First-principles data

r2SCAN+U run on BaCl₂ (barium dichloride) [Fm3̄m, No. 225] finished: D_calc = 3.60 g cm⁻³, energy relative to the most stable decomposition products = 465 meV/atom [measured: BaCl2 (Pnma): density = 3.9 g/cm³ (298 K)]
r2SCAN+U run on NaMnIO6 [P312] finished: calculated electronic band gap = 2.47 eV
RPBE run on LiSc₂NbC₂ [P6₃/mmc, No. 194], compare: elements finished: RPBE band gap = 0.00 eV
r2SCAN+U run on CrAs₂O₇ [P1, No. 1], element: Li finished: average binding energy Eb of Li in the voids of the host lattice = 5.00 eV per atom, average lithium insertion voltage = 5.00 V, volumetric strain ΔV/V0 due to filling with Li = 5.1 %, lithium uptake in atoms per formula unit = 1, ΔE vs. competing phases (Li-filled host) = -14 meV/atom
DFT (r2SCAN) run on YSiF [Cmcm, No. 63] finished: K0 = 105 GPa
hybrid DFT (HSE06) run on PbBiTe₂Br [R3̄m, No. 166] finished: calculated direct band gap = 1.59 eV
DFT (r2SCAN) run on Ru₂GeSi [P2₁, No. 4] finished: total magnetic moment per atom = 0.00 Bohr magnetons per atom
r2SCAN+rVV10 run on AsSI (arsenic sulfoiodide) [C2/m, No. 12] finished: D_calc = 4.68 g cm⁻³, energy relative to the most stable decomposition products = 25 meV/atom, atomisation energy per atom = 2.71 eV per atom
DFT (r2SCAN) run on LiCuRh₂Te₄ [P3̄m1, No. 164] finished: total magnetic moment per atom = 0.00 Bohr magnetons per atom
r2SCAN+U+rVV10 run on ScMoIBr₅ [Pmma, No. 51] finished: ΔEf = -1.31 eV per atom
r2SCAN+rVV10 run on Si(BO3)F [R3] finished: ΔEf = -2.87 eV per atom
DFT (r2SCAN) run on FePO4 [C222] finished: D_calc = 1.66 g cm⁻³, energy relative to the most stable decomposition products = 41 meV/atom, atomisation energy per atom = 5.31 eV per atom [measured: FePO4 (α, trigonal, P3121): density = 3.05 g/cm³ (298 K, average of several determinations, X-ray crystal structure)]
r2SCAN+U+rVV10 run on TiBr₂ (titanium(II) bromide) [Fd3̄m, No. 227] finished: ΔEf = -1.46 eV per atom [measured: TiBr2 (P-3m1): formation enthalpy = -407 kJ/mol, or -1.41 eV/atom (298 K)]
DFT (r2SCAN) run on Li₂SnSe₃ [Cc, No. 9] finished: cell volume per atom = 25.8 Å3/atom [measured: volume = 25.08 Å³/atom (173 K, diffraction)]
r2SCAN+D4 with independent particles and HSE06's gap, at long wavelengths run on LiScSe₂ [C2/m, No. 12], gap: HSE06, wavelength: 589, thickness: 500 finished: long-wavelength refractive index (IPA) = 2.72, static birefringence Δn (IPA) = 0.160
r2SCAN+rVV10 run on TaNb6C [Cm] finished: total magnetic moment per atom = 0.00 Bohr magnetons per atom